{"formula": "Cs2Cu2Cl3Br3", "sg": "#8", "case": "uniaxially strained by +1.6% along [010]", "xc": "DFT (LDA)", "net spin moment [Bohr magnetons per atom]": 0.0}
{"formula": "YAlSe3", "sg": "#155", "xc": "HSE06@PBE", "calculated Eg [eV]": 2.0}
{"formula": "InS", "sg": "#194", "experiment": "InS (Pnnm): volume = 23.29 Å³/atom (diffraction)", "xc": "r²SCAN+D3(BJ)-ATM", "V/N [Å³ per atom]": 27}
{"formula": "Al4PAs2Sb", "sg": "#25", "case": "uniaxially strained by +2.4% along [100]", "xc": "DFT-PBE", "V/N [Å³ per atom]": 25}
{"formula": "Ba3Mo2O7", "sg": "#139", "case": "under biaxial strain of -2% in the (110) plane", "xc": "DFT-PBE", "N(E) within ~0.4 eV of EF [states/eV per atom]": 0.356}
{"formula": "Ta4NbC5", "sg": "#166", "case": "under biaxial strain of -0.5% in the (0001) plane", "xc": "DFT-PBE", "a-axis lattice constant [Å]": 3.152, "lattice parameter c [Å]": 38.94, "crystal density [g/cm^3]": 13.04, "mean NN distance [Å]": 2.231, "minimum first-shell distance around C [Å]": 2.224, "longest center-to-vertex distance in the C coordination polyhedron [Å]": 2.244}
{"formula": "GeTiO3", "sg": "Amm2", "xc": "DFT-PBEsol", "V/N [Å³ per atom]": 12}
{"formula": "Mn2P2O7", "sg": "#14", "case": "under biaxial strain of +1.6% in the (001) plane", "xc": "RPBE", "remark": "not the ground state", "electron effective mass [m_e]": 3.46}